Simulation summary

At the r2SCAN level, Hg3SSeTe (space group P3m1) shows a lowest optical phonon at the zone centre (negative if imaginary) of 15.28 cm⁻¹. At the HSE06+D3(BJ) level, In2BiSbS2 (space group #8) (remark: without LO-TO splitting) shows a top optical phonon of 279 cm-1. At the mBEEF level, VIrMn (space group P63/mmc) shows an energy of formation of -0.17 eV/atom. At the SevenNet-0+D3(BJ) (machine-learned potential) level, HgSe (space group Cmc21) shows a volume of 29.6 Å³/atom. When HgSe (F-43m) is measured, the volume is 27.98 Å³/atom (diffraction).